Simulation summary

LaZnSi (I4$_{1}$md, No. 109); r2SCAN; calculated bandgap 0.00 eV
YAgCuSi$_{2}$ (I$\bar{4}$m2, No. 119); HSE06; lowest q = 0 optical phonon frequency ν$_{opt}$ (minus sign if imaginary) 113.7 1/cm
Ba3As2Sb (P-62m); r2SCAN; CBM effective mass 0.29 m0
BeHg$_{6}$Te$_{7}$ (R3m, No. 160); HSE06; calculated bandgap 0.18 eV
Sc$_{2}$AlN (P6$_{3}$/mmc, No. 194); N12; calculated bandgap 0.00 eV
Zr$_{6}$PtSb$_{2}$ (P$\bar{6}$2m, No. 189), (11$\bar{2}$0)-plane biaxial strain: +2.4%; MS-B86bl; mean atomic volume 22.5 A^3/atom
orthorhombic Cu₂WNbTa₂ (No. 65), on the lattice of Ta2NbWRu2; HSE06; electronic DOS in a window of about ±0.2 eV centered on the Fermi energy 0.451 states/eV per atom
IrPt$_{3}$Sn$_{8}$ (Pm$\bar{3}$m, No. 221); MACE-MPA-0 (machine-learned potential); mean atomic volume 23.0 A^3/atom
W, [111] axis strained uniaxially by +0.5%; TM; electronic DOS in a window of about ±0.2 eV centered on the Fermi energy 0.425 states/eV per atom; average Fermi velocity 8.087 10⁵ m/s; orientationally averaged unscreened plasma frequency 7.337 eV; ω$_{p}$ (basal plane) 7.353 eV; unscreened plasma frequency along c 7.305 eV; mean ρ$_{0}$ × λ over crystal directions 8.943 10⁻¹⁶ Ω m²; vs expt.: W (Im-3m): product of resistivity and mean free path 10.1 10⁻¹⁶ Ω m² (film, by Fuchs' model, Fuchs-Sondheimer fit of resistivity against thickness); unstrained W (Im-3m): plasma energy 6.4 eV, plasma energy 6.41 eV (Drude fit by eye to infrared optical constants)
Co3InN (Pm-3m); r2SCAN; mean atomic volume 11.2 A^3/atom
Zr2MgAl (Cmmm), on the lattice of Zr2ZnAl; r2SCAN; λ$_{e}$-ph 0.451; mean free path l$_{e}$ of conduction electrons at 300 K 4.782 nm
LiGaSe$_{2}$ (P3m1, No. 156); PBEsol; arithmetic mean of the Voigt and Reuss shear moduli 13.35 GPa; Young's modulus (Voigt–Reuss–Hill average) 35.54 GPa; c$_{11}$ 66.52 GPa; c$_{12}$ 33.78 GPa; c$_{13}$ 18.59 GPa; c$_{33}$ 49.45 GPa
CsGaF$_{4}$ (P4/mmm, No. 123); PET-MAD-S 1.6 (machine-learned potential); arithmetic mean of the Voigt and Reuss shear moduli 32.01 GPa; Young's modulus (Voigt–Reuss–Hill average) 80.80 GPa; c$_{11}$ 144.2 GPa; c$_{12}$ 27.42 GPa; c$_{13}$ 27.13 GPa; c$_{33}$ 77.98 GPa
zinc-blende SiGe (F-43m), at 6 GPa; r2SCAN; cell length a 5.431 Å; ρ 4.177 g/cc; average nearest-neighbor distance 2.352 Å; minimum first-shell distance around Ge 2.352 Å; longest center-to-vertex distance in the Ge coordination polyhedron 2.352 Å; (V − V$_{0}$)/V$_{0}$ -5.982 %
Ta$_{2}$NbMo$_{3}$C$_{3}$ (P3m1, No. 156); PBEsol; ΔH$_{f}$ -0.42 eV atom⁻¹
Ti$_{2}$AgCuAl$_{2}$ (P$\bar{6}$m2, No. 187); r2SCAN+SOC; ΔH$_{f}$ -0.23 eV atom⁻¹